{"compound": "TaV4C5", "space_group": "I4/m", "method": "r2SCAN", "formation enthalpy [eV per atom]": -0.53}
{"compound": "barium zinc sulfide (BaZn2S3)", "space_group": "P-4m2, #115", "method": "r2SCAN", "formation enthalpy [eV per atom]": -1.40}
{"compound": "ScSbSi2Te6", "space_group": "R3, #146", "method": "optB86b-vdW", "formation enthalpy [eV per atom]": -0.39}
{"compound": "BiTeBr", "space_group": "P3m1", "method": "vdW-DF3-opt2", "formation enthalpy [eV per atom]": -0.48, "experimental value": "formation enthalpy -127.2 kJ/mol, or -0.4394 eV/atom (298 K, from decomposition vapour pressure data)"}
{"compound": "scheelite thorium germanate", "method": "r2SCAN", "formation enthalpy [eV per atom]": -3.01}
{"compound": "NaCaBS3", "space_group": "P-6, #174", "method": "r2SCAN+rVV10", "formation enthalpy [eV per atom]": -1.33}
{"compound": "mercury(II) fluoride (HgF2)", "space_group": "P-42_1m, #113", "method": "r2SCAN+D4", "formation enthalpy [eV per atom]": -1.62, "experimental value": "HgF2 (cubic, Fm-3m): formation enthalpy -422.6 kJ/mol (298 K)"}
{"compound": "cesium potassium tin fluoride (CsKSnF4)", "space_group": "Pnma, #62", "method": "r2SCAN+rVV10", "formation enthalpy [eV per atom]": -2.78}
{"compound": "K3SbSe3S", "space_group": "R3c, #161", "method": "r2SCAN+rVV10", "formation enthalpy [eV per atom]": -1.04}
{"compound": "barium hafnium arsenide (BaHfAs2)", "space_group": "P6_3/mmc, #194", "method": "r2SCAN+rVV10", "formation enthalpy [eV per atom]": -1.29}
{"compound": "Na3VOS3", "space_group": "Cmc2_1, #36", "method": "r2SCAN+rVV10", "formation enthalpy [eV per atom]": -1.57}
{"compound": "rubidium lithium tin oxide (RbLiSn2O3)", "space_group": "R-3c, #167", "method": "r2SCAN+rVV10", "formation enthalpy [eV per atom]": -1.67}
{"compound": "LiSbTe2", "space_group": "R-3m", "method": "r2SCAN", "formation enthalpy [eV per atom]": -0.50}
{"compound": "cadmium zinc telluride (Cd3ZnTe4)", "space_group": "I-42m, #121", "method": "r2SCAN+rVV10", "formation enthalpy [eV per atom]": -0.52}
{"compound": "thallium nickelate (TlNiO3)", "space_group": "R3, #146", "method": "r2SCAN+U", "formation enthalpy [eV per atom]": -0.87}
{"compound": "Ga(NH3)F3", "space_group": "Aem2, #39", "method": "HSE06+D3", "formation enthalpy [eV per atom]": -1.68}
{"compound": "intermetallic LuPt2Zn", "space_group": "Fm-3m, #225", "method": "r2SCAN", "formation enthalpy [eV per atom]": -0.94}
{"compound": "lithium triniobate (LiNb3O8)", "space_group": "P-62m, #189", "method": "HSE06", "formation enthalpy [eV per atom]": -2.64}
{"compound": "barium calcium chloride (BaCaCl8)", "space_group": "P2/m, #10", "method": "r2SCAN+rVV10", "formation enthalpy [eV per atom]": -1.76}
{"compound": "lithium vanadium selenide (Li3VSe4)", "space_group": "P-43m, #215", "method": "r2SCAN", "formation enthalpy [eV per atom]": -1.11}
{"compound": "Hg3OCl", "space_group": "P-1, #2", "method": "r2SCAN+rVV10", "formation enthalpy [eV per atom]": -0.37}
{"compound": "sodium hexafluoroarsenate (NaAsF6)", "space_group": "R-3, #148", "method": "r2SCAN+rVV10", "formation enthalpy [eV per atom]": -2.62}
{"compound": "intermetallic InGa3Al", "space_group": "I4mm, #107", "method": "r2SCAN", "formation enthalpy [eV per atom]": 0.07}
{"compound": "AgNO2", "space_group": "Imm2", "method": "r2SCAN", "formation enthalpy [eV per atom]": -0.15, "experimental value": "formation enthalpy -45.08 kJ/mol (298.15 K, evaluated value quoted from National Bureau of Standards Technical Note 270)"}
{"compound": "sodium barium phosphide (NaBaP)", "space_group": "P-62m, #189", "method": "r2SCAN+rVV10", "formation enthalpy [eV per atom]": -0.99}
{"compound": "barium strontium bromide (BaSrBr4)", "space_group": "Pmc2_1, #26", "method": "r2SCAN+rVV10", "formation enthalpy [eV per atom]": -2.49}
{"compound": "thallium lead chloride (Tl3PbCl5)", "space_group": "P2_12_12_1, #19", "method": "r2SCAN+rVV10", "formation enthalpy [eV per atom]": -1.30}
{"compound": "barium palladium hydride (BaPdH2)", "space_group": "P4/mmm, #123", "method": "r2SCAN", "formation enthalpy [eV per atom]": -0.55}
{"compound": "platinum bismuth telluride (Pt2Bi3Te)", "space_group": "P3m1, #156", "method": "r2SCAN", "formation enthalpy [eV per atom]": -0.29}
{"compound": "Rb2MgGeCl6", "space_group": "Amm2, #38", "method": "r2SCAN+rVV10", "formation enthalpy [eV per atom]": -1.90}
{"compound": "magnesium metagermanate (MgGeO3)", "space_group": "R32, #155", "method": "r2SCAN", "formation enthalpy [eV per atom]": -2.28, "experimental value": "MgGeO3 (phase not stated): formation enthalpy -1208.3 kJ/mol, or -2.5046 eV/atom (298 K)"}
{"compound": "LaMg2Al", "space_group": "F-43m", "method": "r2SCAN", "formation enthalpy [eV per atom]": -0.21}